{"formula": "tetragonal Pt2YZn4(100)", "sg": "P4_2/mnm, No. 136", "xc": "r²SCAN", "surface formation energy [J/m^2]": 1.21}
{"formula": "triclinic CuS10Ti5", "sg": "P-1, No. 2", "xc": "r²SCAN", "elastic shear modulus [GPa]": 34, "elastic modulus [GPa]": 85}
{"formula": "rock-salt lithium chloride", "sg": "Fm-3m, No. 225", "xc": "HSE06", "calculated band gap [eV]": 7.90, "experiment": "band gap 9.4 eV"}
{"formula": "orthorhombic IrO5V", "sg": "Pnma, No. 62", "xc": "r2SCAN+U", "elastic shear modulus [GPa]": 50, "elastic modulus [GPa]": 128}
{"formula": "hexagonal Hf3LaN4(0001)", "sg": "P6_3/mmc, No. 194", "xc": "r²SCAN", "surface formation energy [J/m^2]": 1.48}
{"formula": "SrMnP2O7", "sg": "P21/c", "xc": "r2SCAN+U", "bulk modulus K [GPa]": 68}
{"formula": "cubic PRhS(210)", "sg": "P2_13, No. 198", "xc": "r2SCAN+rVV10", "surface formation energy [J/m^2]": 2.01}
{"formula": "tetragonal Cu3Ti2", "sg": "P4/nmm, No. 129", "xc": "PBEsol", "average volume per atom [Å3/atom]": 13.3, "experiment": "volume 13.67 Å³/atom (diffraction)"}
{"formula": "tetragonal barium tetrahydroaluminate (BaAl2H8)", "sg": "P4/mnc, No. 128", "xc": "r²SCAN", "ρ [g/cm3]": 2.60, "formation energy with respect to competing phases [meV per atom]": 57, "cohesion energy [eV atom⁻¹]": 2.79}
{"formula": "monoclinic In3N4Y", "sg": "Cm, No. 8", "xc": "r²SCAN", "ρ [g/cm3]": 6.26, "formation energy with respect to competing phases [meV per atom]": 80, "cohesion energy [eV atom⁻¹]": 4.29}
{"formula": "scheelite-type BaMoO4", "sg": "I41/a", "xc": "GW (G0W0 from HSE06)", "calculated band gap [eV]": 6.95, "experiment": "optical gap 4.47 eV (scheelite, powder, ball-milled 30 min at 850 rpm, crystallite size 27 nm, UV-Vis absorption)"}
{"formula": "tetragonal Ni4Sb", "sg": "I4/m, No. 87", "case": "u: 7.7, double counting: fixed, bands: pbesol, kelvin: 600", "xc": "PBEsol+DMFT at 600 K with U = 7.7 eV, no U on the anions and a fixed double counting", "magnetic-ion contribution to the states at the poorer edge of the DMFT gap (0 if there is no gap or a wide band sets it) [%]": 0.00}